With GFN1-xTB (tight binding), we obtain for AgRu7 (P4/mmm) a volume of 14.7 Å³/atom.
Calculations on Cs2HOCl (P21/m) with r2SCAN yield a volume of 28.5 Å³/atom.
Calculations on Rb2CrF5 (P4/mmm) (+3% biaxial strain in the (001) plane) with r2SCAN yield a volume of 19.8 Å³/atom. Experimentally, unstrained Rb2CrF5 (Pnma) has a volume of 16.11 Å³/atom (diffraction).
Calculations on BaPdZn2Si (I4mm) with PBEsol yield a volume of 20.0 Å³/atom.
Calculations on WNb4 (C2/m) with HSE03 yield a volume of 17.3 Å³/atom.
Calculations on Cu2InGaTe4 (I-42m) (+0.5% biaxial strain in the (001) plane) with r²SCAN+D3(BJ)-ATM+SOC yield a volume of 28.5 Å³/atom.
With r²SCAN+SOC, we obtain for Ta2TiWSi4 (Pmm2) a volume of 15.3 Å³/atom.
Calculations on MgCuSe2 (Cm) with PBEsol yield a volume of 22.8 Å³/atom.